Computed values

* InGa₅N₆ (indium gallium nitride) (Cm): PBEsol volume 12.0 Å3/atom
* TeBr₂ (P4₂/mnm): HSE06@PBE computed direct band gap 1.546 eV
* ScYN2 (P3m1): SevenNet-0 (machine-learned potential) elastic stiffness constant C44 85.26 GPa
* GaAlAs₂ (gallium aluminum arsenide) (P3m1): HSE06 computed direct band gap 1.841 eV
* CoAg (P-6m2): PBE Fermi-surface average of vF 3.470 10⁵ m/s, spin polarisation of the electronic states near the Fermi level -69.47 %, max. atomic spin moment ms 1.787 Bohr magnetons
* Sc₂InAl₃Cd₃O₁₂ (Cm): LDA (remark: doubtful: it includes the strain energy of another functional's geometry) E_f -2.60 eV per atom
* Fe₂Co₃Ni₃ intermetallic (Pmmm): EAM (force field) volume 11.2 Å3/atom
* distorted inverse spinel LiCuVO₄, biaxially strained by -1.5% in the (010) plane: LDA (remark: doubtful: the cell isn't fully relaxed) max. atomic spin moment ms 0.000 Bohr magnetons, elastic strain energy 1.954 meV atom⁻¹, mean in-plane normal stress in the tension-positive convention -2.809 GPa [lab value: unstrained LiCuVO4 (orthorhombically distorted inverse spinel, Imma): ordered moment = 0.31 μB (single crystal, for Cu, elastic neutron diffraction)]
* SiGe (Pm): HSE06 computed direct band gap 0.931 eV
* Sn (I4/mmm): SevenNet-0 (machine-learned potential) volume 38.7 Å3/atom [lab value: Sn (I41/amd): volume = 27.05 Å³/atom (diffraction)]
* Ba3FeTa2O9 (C2/m): PBE+U magnetic moment per atom 0.27 μB per atom
* GaAl₂As₃ (gallium aluminum arsenide) (Imm2): LDA (remark: without LO-TO splitting) highest phonon wavenumber at q = 0 (without LO–TO splitting) 365 cm⁻¹
* Li₃Al₂ intermetallic (R3̄m), lattice fixed to that of Li₃In₂: PBE computed band gap Eg 0.00 eV
* Ni₂CuSn intermetallic (F4̄3m), pressurized to 4.5 GPa: r2SCAN D(E) averaged from about 0.2 eV below to about 0.2 eV above EF 0.514 states/eV per atom, Fermi-surface average of vF 6.625 10⁵ m/s
* Zr2SSe3, sheet: HSE06 CBM depth below vacuum 5.03 eV
* hexagonal-diamond Ge: PET-MAD-S 1.6 (machine-learned potential) G_Hill 38.29 GPa, VRH Young's modulus 94.60 GPa, elastic stiffness constant C11 115.0 GPa, elastic stiffness constant C12 37.84 GPa, elastic stiffness constant C13 22.76 GPa, elastic stiffness constant C33 139.6 GPa [lab value: Ge (Fd-3m): shear modulus = 54.6 GPa, Young's modulus = 130 GPa]
* layered perovskite Sr₂MoO₄ (I4/mmm): SevenNet-0 (machine-learned potential) volume 15.0 Å3/atom
* Cd₄SSeTe₂ (Pm): PET-OMAD-S (machine-learned potential) volume 30.2 Å3/atom
* TaSnS₄ (tantalum tin sulfide) (Cmmm), pressurized to 3 GPa: PBEsol D(E) averaged from about 0.2 eV below to about 0.2 eV above EF 0.274 states/eV per atom
* Ni₂AlAs (nickel aluminum arsenide) (Pmc2₁): SevenNet-0 (machine-learned potential) volume 13.5 Å3/atom
* TiTaO₄ (titanium tantalum oxide) (Cmc2₁): SevenNet-l3i5 (machine-learned potential) frequency of the lowest Γ-point optical mode (negative values denote imaginary frequencies) -52.31 cm⁻¹
* Y₂Zn₁₇ intermetallic (R3̄m): PET-OMat-S (machine-learned potential) volume 16.1 Å3/atom [lab value: volume = 16.07 Å³/atom (diffraction)]
* GeSi₂O₆ (C222): PBE volume 14.9 Å3/atom
* SnGe₉ (tin germanide) (R3m): PBEsol length of lattice vector a 4.077 Å, lattice parameter c 50.05 Å, ρ_calc 5.340 g/cm^3, mean nearest-neighbour distance 2.472 Å, shortest Ge–neighbor distance in the first coordination shell 2.447 Å, longest Ge bond length in the first coordination shell 2.642 Å